{"formula": "Hf3Zr4Pb", "sg": "Pmm2", "xc": "PBE", "density ρ [g/cm³]": 9.916, "average distance from each atom to its closest neighbor [Å]": 3.139, "unit cell dimension a [Å]": 3.234, "b [Å]": 10.27, "lattice parameter c [Å]": 5.586, "average of the 12 shortest interatomic distances from the Pb site [Å]": 3.222}
{"formula": "pyrite-type SnO2", "sg": "Pa-3", "xc": "PBE", "unit cell dimension a [Å]": 5.175, "density ρ [g/cm³]": 7.223, "average distance from each atom to its closest neighbor [Å]": 2.113, "shortest distance between tin and a neighbouring atom [Å]": 2.113, "experiment": "SnO2 (P42/mnm): density 6.95 g/cm³ (298 K)"}
{"formula": "Sn3MoSe4Te4", "sg": "P3m1", "xc": "rev-vdW-DF2", "ΔHf [eV atom⁻¹]": -0.10}
{"formula": "SrAu2", "sg": "P6/mmm", "case": "-0.5% biaxial strain parallel to (0001)", "xc": "PET-OMAD-S (machine-learned potential)", "wavenumber of the lowest-lying optical phonon at the Brillouin zone centre (negative if imaginary) [1/cm]": 58.00}
{"formula": "FeCo2Pt", "sg": "Pmmm", "xc": "PBE", "D(E) averaged from about 0.2 eV below to about 0.2 eV above EF [states/eV per atom]": 0.973, "mean Fermi speed [10⁵ m/s]": 2.983, "spin polarization P close to the Fermi level [%]": -53.82, "largest local spin magnetic moment μ_spin [Bohr magnetons]": 2.677}
{"formula": "LaAg2", "sg": "Imma", "xc": "r²SCAN", "density ρ [g/cm³]": 8.064, "average distance from each atom to its closest neighbor [Å]": 2.948, "unit cell dimension a [Å]": 4.841, "b [Å]": 7.332, "lattice parameter c [Å]": 8.229, "average of the 4 shortest interatomic distances from the Ag site [Å]": 2.859}
{"formula": "Bi5SbTe6", "sg": "P3m1", "xc": "optB86b-vdW", "remark": "doubtful: the gap is so narrow that the bands may be crossed or inverted", "calculated Eg (direct) [eV]": 0.111}
{"formula": "MnFePd3Ni3", "sg": "P-4m2", "case": "uniaxial strain ε = -0.5% along [110]", "xc": "SevenNet-0 (machine-learned potential)", "energy difference ΔE with respect to the unstrained lattice [meV atom⁻¹]": 0.151, "applied uniaxial stress (σ > 0 for tension) [GPa]": -0.741}
{"formula": "PtCu2Al", "sg": "R-3m", "xc": "EAM (force field)", "remark": "doubtful: it relaxed to a cell whose proportions differ from the given one's by over 8%", "bulk modulus K [GPa]": 113}
{"formula": "Mg2ZnO3", "sg": "C2/m", "case": "-3% biaxial strain parallel to (010)", "xc": "PBEsol", "orientationally averaged effective hole mass (harmonic average) [mₑ]": 1.299, "energy difference ΔE with respect to the unstrained lattice [meV atom⁻¹]": 20.59, "mean in-plane stress σ∥ (positive = tensile) [GPa]": -11.71}
{"formula": "V4CN3", "sg": "Pm-3m", "case": "external pressure of 7.5 GPa", "xc": "PET-OMat-S (machine-learned potential)", "bulk modulus K [GPa]": 339}
{"formula": "MgO", "sg": "Fm-3m", "xc": "LDA", "remark": "without LO-TO splitting", "top zone-centre optical mode [1/cm]": 409, "experiment": "highest zone-centre phonon 396 cm⁻¹ (rocksalt, single crystal, 300 K, infrared spectroscopic ellipsometry)"}
{"formula": "layered perovskite KLaTiO4", "case": "+1.6% biaxial strain parallel to (001)", "xc": "LDA", "calculated Eg (direct) [eV]": 2.453, "experiment": "unstrained KLaTiO4 (P4/nmm): band gap 4.09 eV (powder)"}
{"formula": "TiV2NbO8", "sg": "C2/m", "case": "under biaxial strain of +2.4% in the (010) plane, other dimensions fixed", "xc": "MACE-MPA-0 (machine-learned potential)", "energy difference ΔE with respect to the unstrained lattice [meV atom⁻¹]": 13.45, "mean in-plane stress σ∥ (positive = tensile) [GPa]": 7.653}
{"formula": "vacancy-ordered double perovskite Cs2WCl6", "sg": "Fm-3m", "xc": "revTPSS", "V/N [Å³/atom]": 31.2, "experiment": "volume 29.87 Å³/atom (293 K, diffraction)"}
{"formula": "PbMgSe2", "sg": "P-6m2", "xc": "LDA", "remark": "doubtful: it includes the strain energy of another functional's geometry", "ΔHf [eV atom⁻¹]": -0.53}
{"formula": "TiWAl2", "sg": "Cmmm", "xc": "MACE-MPA-0 (machine-learned potential)", "ΔHf [eV atom⁻¹]": -0.23}
{"formula": "InGaS2", "sg": "P-6m2", "case": "+3% biaxial strain parallel to (0001)", "xc": "PBE+D3(BJ)", "remark": "without LO-TO splitting", "top zone-centre optical mode [1/cm]": 312}
{"formula": "Mn4Te3Se", "sg": "R-3m", "case": "uniaxial strain ε = +0.75% along [0001]", "xc": "MACE-MPA-0 (machine-learned potential)", "energy difference ΔE with respect to the unstrained lattice [meV atom⁻¹]": 0.238, "applied uniaxial stress (σ > 0 for tension) [GPa]": 0.437}
{"formula": "HfZrTi2Si4", "sg": "Pm", "case": "+1.5% biaxial strain parallel to (010)", "xc": "SevenNet-l3i5 (machine-learned potential)", "energy difference ΔE with respect to the unstrained lattice [meV atom⁻¹]": 5.062, "mean in-plane stress σ∥ (positive = tensile) [GPa]": 3.209}
{"formula": "BaSrHf2O6", "sg": "P4/mmm", "case": "uniaxial strain ε = +1% along [110]", "xc": "RPBE", "V/N [Å³/atom]": 14.9}
{"formula": "ZnIn2S4", "sg": "Fmm2", "xc": "PBEsol", "V/N [Å³/atom]": 23.4, "experiment": "ZnIn2S4 (R3m): volume 22.90 Å³/atom (diffraction)"}
{"formula": "Pt5Ni3Ge2Si6", "sg": "Pm", "case": "+2.4% uniaxial strain along [100], other dimensions held", "xc": "PBE", "average distance from each atom to its closest neighbor [Å]": 2.398, "shortest bond length from Pt to its first coordination sphere [Å]": 2.405, "maximum distance from Pt to its first-shell neighbors [Å]": 3.050}
{"formula": "Ge2SbInTe5", "sg": "P3m1", "case": "P3m1 order with 30% unlike pairs", "xc": "r²SCAN", "remark": "doubtful: it includes the strain energy of another functional's geometry", "E − E(P3m1 order, 20% unlike pairs) [meV atom⁻¹]": 1.855}
{"formula": "GaAlN2", "sg": "P3m1", "case": "under biaxial strain of +1% in the (0001) plane, other dimensions fixed", "xc": "HSE06@PBE", "calculated Eg (direct) [eV]": 3.836}
{"formula": "VPtSe2Te2", "sg": "P3m1", "case": "in the unit cell of TaPtSe2Te2", "xc": "rev-vdW-DF2", "net magnetization [μB/atom]": 0.20}
{"formula": "ZnAl2O4 spinel", "xc": "r²SCAN", "unit cell dimension a [Å]": 8.081, "density ρ [g/cm³]": 4.616, "average distance from each atom to its closest neighbor [Å]": 1.917, "experiment": "a = 8.088 Å (spinel, 298 K), density 4.62 g/cm³ (gahnite, 298 K)"}
{"formula": "Zr2N2ClBr", "sg": "Pmm2", "xc": "PET-OMat-S+D3(BJ) (machine-learned potential)", "ΔHf [eV atom⁻¹]": -1.92}
{"formula": "TiSSe", "case": "ultrathin sheet", "xc": "PBEsol", "wavenumber of the lowest-lying optical phonon at the Brillouin zone centre (negative if imaginary) [1/cm]": 126.5}
{"formula": "O3-NaScO2", "xc": "PBEsol", "wavenumber of the lowest-lying optical phonon at the Brillouin zone centre (negative if imaginary) [1/cm]": 166.2}
{"formula": "MgTiO3", "sg": "C2/m", "xc": "r²SCAN", "remark": "without LO-TO splitting", "top zone-centre optical mode [1/cm]": 849, "experiment": "MgTiO3 (R-3): highest zone-centre phonon 714 cm⁻¹ (powder, 293 K, Raman spectroscopy)"}
{"formula": "ScIn2N3", "sg": "Cmc21", "case": "-0.5% uniaxial strain along [001]", "xc": "MACE-MPA-0 (machine-learned potential)", "energy difference ΔE with respect to the unstrained lattice [meV atom⁻¹]": 0.148, "applied uniaxial stress (σ > 0 for tension) [GPa]": -0.604}